Computed values

crystal	space group	case	theory	remark	result	lab value
rocksalt indium phosphide	-	(110) in-plane biaxial strain of -0.5%	DFT (LDA)	-	D(E) averaged from about 0.2 eV below to about 0.2 eV above E_F 0.511 states/eV per atom; average Fermi velocity 7.880 10⁵ m/s; total energy per atom referenced to zero strain 0.605 meV/atom; avg. in-plane stress (+ = tension) -0.871 GPa	-
ordered BaMg₂Se₂.₅S₀.₅	C2	-	hybrid DFT (HSE06)	-	frequency of the highest optical mode at Γ in the computed cell 298.4 cm^-1; enthalpy of mixing ΔH_mix from the Immm end members BaMg₂S₃ and BaMg₂Se₃ 0.702 meV/atom	-
InGa₂AsSb₂	P3m1	(0001) in-plane biaxial strain of -1.2%	v2-sregTM	-	D(E) averaged from about 0.2 eV below to about 0.2 eV above E_F 0.059 states/eV per atom	-
AgScS₂	I-42d	-	hybrid DFT (HSE06)	-	formation energy from the elements -1.30 eV atom⁻¹	-
LiNaAlGaS4	I-4	-	TM	-	hole effective mass (harmonic mean over directions) 0.729 m_e; enthalpy of mixing ΔH_mix from the I-4 end members LiNaAl₂S₄ and LiNaGa₂S₄ 1.557 meV/atom	-
alpha-strontium disilicide	-	-	DFT (LDA)	-	formation energy from the elements -0.44 eV atom⁻¹	SrSi2 (I41/amd): formation enthalpy = -120.9 kJ/mol (298 K, Knudsen effusion mass spectrometry and weight loss)
TiNbMoZn	P4mm	-	DFT (PBEsol)	-	average volume per atom 15.6 A^3/atom	-
Be₄CdTe₅	I-4m2	[001] axis strained uniaxially by +1.6%	DFT (r2SCAN)	-	calculated E_g (direct) 2.243 eV	-
ordered Cd₀.₂₅Zn₀.₇₅Se₀.₅Te₀.₅	Cm	(001) in-plane biaxial strain of +3.6%	DFT (PBEsol)	-	wavenumber of the lowest-lying optical phonon at the Brillouin zone centre (negative if imaginary) 40.10 cm^-1	-
ordered HgAs₁.₅P₀.₅	Pc	-	DFT (PBEsol)	-	formation energy from the elements 0.07 eV atom⁻¹	-
Pb6SnTe7	R-3m	-	DFT (PBEsol)	without LO-TO splitting	highest-frequency Γ mode without LO–TO splitting 127 cm^-1	-
Lu₂PdAg	P4/mmm	at the lattice parameters of Y₂PdAg	BLYP+U	doubtful	average Fermi velocity 5.068 10⁵ m/s	-
Y₂PbSnO₆	R-3	-	DFT (PBEsol)	-	wavenumber of the lowest-lying optical phonon at the Brillouin zone centre (negative if imaginary) 65.03 cm^-1; mean clamped-ion dielectric constant 4.807; average κ_L at 300 K 3.362 W/m-K; phonon thermal conductivity perpendicular to the c-axis at 300 K 3.417 W/m-K; orientation-averaged phonon thermal conductivity at 300 K for isotopically pure material 3.368 W/m-K; n_∞ (orientational average) 2.192	-
OsAlCl₆	R-3m	at the lattice parameters of OsTlCl₆	MVS	-	net magnetization 0.13 μ_B/atom	-
AgHg₂InSe₄	I-42m	(001) in-plane biaxial strain of -1%	PET-MAD-S 1.6 (machine-learned potential)	without LO-TO splitting	highest-frequency Γ mode without LO–TO splitting 196 cm^-1	-
RuPdP	F-43m	-	hybrid DFT (HSE06)	-	formation energy from the elements -0.63 eV atom⁻¹	-
CoNi₃Si₈	Pm-3m	-	DFT (r2SCAN)	-	D(E) averaged from about 0.4 eV below to about 0.4 eV above E_F 0.140 states/eV per atom	-
Sc2AsPSe8	C2	-	r²SCAN+D3(BJ)	doubtful	CBM effective mass 0.75 m_e	-
AuLiCuPSe₄	I-4	-	optB88-vdW	-	average volume per atom 23.4 A^3/atom	-
Y₄PAsBiSb	P2/m	-	DFT (r2SCAN)	-	D(E) averaged from about 0.2 eV below to about 0.2 eV above E_F 0.123 states/eV per atom	-
NbZr₃C₂N₂	Cmmm	-	DFT (r2SCAN)	-	density 7.184 g/cm³; mean nearest-neighbour distance 2.282 Å; cell parameter a 6.482 Å; b 9.219 Å; lattice parameter c 3.238 Å; average distance from the Nb site to its 6 nearest neighbors 2.269 Å	-
RuRhSn₄	I422	-	DFT (r2SCAN)	-	density 9.574 g/cm³; mean nearest-neighbour distance 2.796 Å; mean Ru–neighbor distance (10 nearest neighbors) 2.810 Å; mean Rh–neighbor distance (10 nearest neighbors) 2.810 Å	-
In₂Al₅As₄Sb₃	R3m	-	hybrid DFT (HSE06)	-	average volume per atom 27.1 A^3/atom	-
ordered Mg₁.₅Zn₀.₅OS	Pmm2	-	hybrid DFT (HSE06)	-	average Zn nearest-neighbor distance 2.057 Å	-
SnGe5S2Te4	Cm	+2% uniaxial strain along [100]	DFT (r2SCAN)	-	total energy per atom referenced to zero strain 1.167 meV/atom; tension-positive uniaxial stress 0.663 GPa	-
chalcopyrite silver aluminum sulfide	-	[001] axis strained uniaxially by -2%	vdW-DF-C09	-	average volume per atom 21.0 A^3/atom	unstrained AgAlS2 (I-42d): volume = 20.80 Å³/atom (diffraction)
SrLaAuSTe2	Cmcm	-	DFT (r2SCAN)	-	cell parameter a 4.415 Å; b 14.66 Å; lattice parameter c 10.92 Å; density 6.683 g/cm³; mean nearest-neighbour distance 2.807 Å	-
Cs3AsS3	R3m	-	DFT (PBEsol)	-	elastic Debye temperature θ_D 129.7 K	-
ordered Hf₀.₅Zr₀.₅SiO₄	I-4	(001) in-plane biaxial strain of +2.4%	optPBE-vdW	-	total energy per atom referenced to zero strain 15.87 meV/atom; avg. in-plane stress (+ = tension) 10.50 GPa	-
MgCd2HgTe4	Amm2	-	r²SCAN+D3(BJ)	-	average volume per atom 34.3 A^3/atom	-
BaCN₂ (barium cyanamide)	R-3m	(0001) in-plane biaxial strain of +0.5%	evGW0@r²SCAN	-	calculated E_g (direct) 5.776 eV	-
MgZnO2	R3m	-1.5% biaxial strain in the (0001) plane	hybrid DFT (HSE06)	-	calculated E_g (direct) 3.202 eV	MgZnO2 (alloy, P63mc): band gap = 4.5 eV (film)